[r²SCAN+rVV10] Ag24FeP7Te32 (P1, #1) (remark: the magnetic order is undecided): maximum local magnetic moment = 3.12 Bohr magnetons, magnetic polarization J = 0.02 T, absolute spin polarisation at the Fermi level = 62 %, E(lowest non-FM order) − E(FM) = 0.0 meV per magnetic atom
[r²SCAN+U] Cr2NbO6 (P42/mnm, #136): maximum local magnetic moment = 2.15 Bohr magnetons, magnetic polarization J = 0.62 T, absolute spin polarisation at the Fermi level = 100 %, E(lowest non-FM order) − E(FM) = 37 meV per magnetic atom
[r²SCAN+U] Zr2MoO6 (P-1) (remark: the magnetic order is undecided): maximum local magnetic moment = 1.15 Bohr magnetons, magnetic polarization J = 0.23 T, E(lowest non-FM order) − E(FM) = 0.0 meV per magnetic atom
[HSE06] Ca(VO)2(PO4)2 (Fdd2, #43) (remark: the magnetic order is undecided): maximum local magnetic moment = 0.72 Bohr magnetons, magnetic polarization J = 0.14 T, E(lowest non-FM order) − E(FM) = 0.0 meV per magnetic atom; vs experiment: ordered moment = 0.9 μB (powder, for V, 1.8 K, saturation magnetization per V)
[r²SCAN] CeCo4B (P6/mmm, #191): maximum local magnetic moment = 1.90 Bohr magnetons, magnetic polarization J = 0.51 T, absolute spin polarisation at the Fermi level = 58 %; vs experiment: saturation moment per atom = 0.183 μB (CeCo4B type)
[OFR2] B2 MnZn (Pm-3m, #221): maximum local magnetic moment = 3.51 Bohr magnetons, magnetic polarization J = 0.00 T, absolute spin polarisation at the Fermi level = 0.00 %, E(lowest non-FM order) − E(FM) = -8 meV per magnetic atom; vs experiment: Mn0.50Zn0.50 (alloy, β1, CsCl type, Pm-3m): ordered moment = 3.4 μB (for Mn, canted, total Mn moment, neutron diffraction)
[r²SCAN] V5Se4 (C2/m): maximum local magnetic moment = 2.17 Bohr magnetons, magnetic polarization J = 0.00 T, absolute spin polarisation at the Fermi level = 0.00 %
[r²SCAN+U] pyrophanite (MnTiO3) (R-3): maximum local magnetic moment = 4.16 Bohr magnetons, magnetic polarization J = 0.00 T, E(lowest non-FM order) − E(FM) = -29 meV per magnetic atom; vs experiment: ordered moment = 4.55 μB (trigonal, for Mn, 4.2 K)
[r²SCAN+U] Ca8La8Mn7Fe8ScO48 (P1, #1): maximum local magnetic moment = 3.92 Bohr magnetons, magnetic polarization J = 0.77 T, absolute spin polarisation at the Fermi level = 100 %, E(lowest non-FM order) − E(FM) = 10 meV per magnetic atom
[r²SCAN] Fe5Ga2Ge (I4/mmm): maximum local magnetic moment = 2.68 Bohr magnetons, magnetic polarization J = 0.00 T, absolute spin polarisation at the Fermi level = 0.00 %, E(lowest non-FM order) − E(FM) = -35 meV per magnetic atom
[r²SCAN+rVV10] Ba3MgO (Pm-3m, #221): maximum local magnetic moment = 0.28 Bohr magnetons, magnetic polarization J = 0.00 T, absolute spin polarisation at the Fermi level = 0.00 %, E(lowest non-FM order) − E(FM) = -20 meV per magnetic atom
[r²SCAN] ErMn2O5 (Pbam, #55) (remark: 4f moments left out): maximum local magnetic moment = 3.14 Bohr magnetons, magnetic polarization J = 0.00 T, E(lowest non-FM order) − E(FM) = -33 meV per magnetic atom; vs experiment: ErMn2O5 (phase not stated): ordered moment = 6.9 μB (for Er, 1.5 K, sinusoidal order, neutron diffraction)
[r²SCAN] Zr4Co7Ga6 (Im-3m, #229): maximum local magnetic moment = 1.49 Bohr magnetons, magnetic polarization J = 0.00 T, absolute spin polarisation at the Fermi level = 0.00 %
[r²SCAN+U] MnVO4 (C2/c, #15): maximum local magnetic moment = 3.33 Bohr magnetons, magnetic polarization J = 0.00 T, E(lowest non-FM order) − E(FM) = -2 meV per magnetic atom
[r²SCAN] Ti5Se4 (I4/m, #87) (remark: the magnetic order is undecided): maximum local magnetic moment = 0.64 Bohr magnetons, magnetic polarization J = 0.00 T, absolute spin polarisation at the Fermi level = 0.00 %, E(lowest non-FM order) − E(FM) = -4 meV per magnetic atom
[r²SCAN] CoNi2 (Immm, #71): maximum local magnetic moment = 2.03 Bohr magnetons, magnetic polarization J = 1.21 T, absolute spin polarisation at the Fermi level = 64 %, E(lowest non-FM order) − E(FM) = 91 meV per magnetic atom
[r²SCAN] Sc2TiCo5B2 (P4/mbm, #127): maximum local magnetic moment = 0.70 Bohr magnetons, magnetic polarization J = 0.02 T, absolute spin polarisation at the Fermi level = 1 %
[r²SCAN] Al31WO48 (R3, #146) (remark: the magnetic order is undecided): maximum local magnetic moment = 1.34 Bohr magnetons, magnetic polarization J = 0.05 T, E(lowest non-FM order) − E(FM) = 0.0 meV per magnetic atom
[r²SCAN] Bi2CoFeO6 (P4mm, #99): maximum local magnetic moment = 3.58 Bohr magnetons, magnetic polarization J = 0.00 T, E(lowest non-FM order) − E(FM) = -198 meV per magnetic atom
[r²SCAN] Y16CoW7O48 (P1, #1) (remark: the magnetic order is undecided): maximum local magnetic moment = 1.54 Bohr magnetons, magnetic polarization J = 0.04 T, E(lowest non-FM order) − E(FM) = 0.0 meV per magnetic atom
[r²SCAN] Mo3Mn3B8 (Pmm2, #25) (remark: the magnetic order is undecided): maximum local magnetic moment = 2.48 Bohr magnetons, magnetic polarization J = 0.00 T, absolute spin polarisation at the Fermi level = 0.00 %, E(lowest non-FM order) − E(FM) = -1 meV per magnetic atom
[r²SCAN] HfCrB4 (Cmmm, #65): maximum local magnetic moment = 1.20 Bohr magnetons, magnetic polarization J = 0.00 T, absolute spin polarisation at the Fermi level = 0.00 %, E(lowest non-FM order) − E(FM) = -15 meV per magnetic atom
[r²SCAN] Zr3FeN (Cmcm, #63): maximum local magnetic moment = 2.10 Bohr magnetons, magnetic polarization J = 0.00 T, absolute spin polarisation at the Fermi level = 0.00 %, E(lowest non-FM order) − E(FM) = -73 meV per magnetic atom
[HSEsol] Bi3PdTa12O36 (P1, #1) (remark: the magnetic order is undecided): maximum local magnetic moment = 0.51 Bohr magnetons, magnetic polarization J = 0.02 T